| crystal | space group | functional | result | observed |
|---|---|---|---|---|
| Ti₂Sr₂Sb₂OF₂ | No. 139 | r²SCAN | average atomic basin volume of strontium from Bader analysis 17.8 Å³; average atomic basin volume of titanium from Bader analysis 10.8 Å³; average atomic basin volume of antimony from Bader analysis 39.5 Å³; average atomic basin volume of oxygen from Bader analysis 13.0 Å³; average atomic basin volume of fluorine from Bader analysis 14.4 Å³ | - |
| Zn₃Cu₄Sc₂ | No. 12 | r²SCAN | wavelength of the dip in reflectivity 440 nm; reflectance at the local minimum of the reflection spectrum 38 % | - |
| Y₂CaSe₂S₂ | No. 10 | HSE06 | calculated band gap 2.4 eV | - |
| Ru₄V₃Si | No. 166 | r²SCAN | per-atom electron population of the occupied V(3d) states 3.8; occupied V 3d band centre relative to E_F -2.76 eV; per-atom electron population of the occupied Ru(4d) states 7.4; occupied Ru 4d band centre relative to E_F -3.55 eV; per-atom electron population of the occupied Si(3p) states 2.8; occupied Si 3p band centre relative to E_F -4.99 eV | - |
| kosmochlor (CrNaSi₂O₆) | - | r²SCAN+U | shear modulus G 80.2 GPa; Young modulus 200 GPa; Poisson's ratio ν 0.25; density 3.59 g/cm3; hydrostatic bulk modulus 131 GPa; A^U 0.38 | density = 3.6 g/cm³ (kosmochlor, calculated from X-ray cell), bulk modulus = 134 GPa (with a fitted pressure derivative of 2.0, by high-pressure x-ray diffraction, on a single crystal) |
| PtBaSi | No. 198 | r²SCAN | average Ba Bader charge 1.28 e; average Pt Bader charge -1.81 e; average Si Bader charge 0.53 e | - |
| WTaCe₂N₆ | No. 14 | HSE06 | largest absolute integrated magnetization in any Ce atomic sphere 0.42 μ_B | - |
| AgPdMgSc | No. 216 | r²SCAN | real permittivity ε′ at 633 nm -4.9; imaginary part of the dielectric function at 633 nm 6.4 | - |
| Mn2Pd5Pt | Pbam | r²SCAN | total magnetic moment per atom 1.2 μB per atom | - |
| Sn₄ZnNi₃Y₂ | No. 115 | r²SCAN | worst-axis ρ_0λ 21.7 ×10⁻¹⁶ Ω m² | - |
| Ru₃Sc₃GeAs₂ | No. 189 | r²SCAN | ratio of absorption cross-section to particle volume for a small sphere suspended in water at wavelengths of 400 to 700 nm 11 μm²/μm³; ratio of absorption cross-section to particle volume for a small sphere suspended in water at wavelengths of 700 to 1350 nm 5.0 μm²/μm³ | - |
| K₂SnAs₂O₈ | No. 147 | r²SCAN | splitting of the top two valence bands 0.00 eV | - |
| Sc₆P₂S | No. 14 | r²SCAN | NN Sc–S separation 2.48 Å; NN Sc–P separation 2.63 Å | - |
| Al₄AuFe₃ | No. 123 | r²SCAN | ratio of absorption cross-section to particle volume for a small sphere suspended in water at wavelengths of 400 to 700 nm 16 μm²/μm³; ratio of absorption cross-section to particle volume for a small sphere suspended in water at wavelengths of 700 to 1350 nm 5.8 μm²/μm³ | - |
| Li₁₃P₄N₁₀Br₃ | No. 225 | r²SCAN | bulk-to-shear modulus ratio 1.68; v_l 6.55 km s⁻¹; transverse sound velocity 3.77 km s⁻¹; average elastic wave velocity v_m 4.19 km s⁻¹; Debye temperature 554 K; minimum phonon thermal conductivity 1.5 W/(m·K) | - |
| Bi₂AlY₅ | No. 55 | r²SCAN+rVV10 | per-atom electron population of the occupied Y(4d) states 2.1; occupied Y 4d band centre relative to E_F -1.72 eV; per-atom electron population of the occupied Al(3p) states 2.5; occupied Al 3p band centre relative to E_F -1.37 eV; per-atom electron population of the occupied Bi(6s) states 1.6; occupied Bi 6s band centre relative to E_F -11.47 eV | - |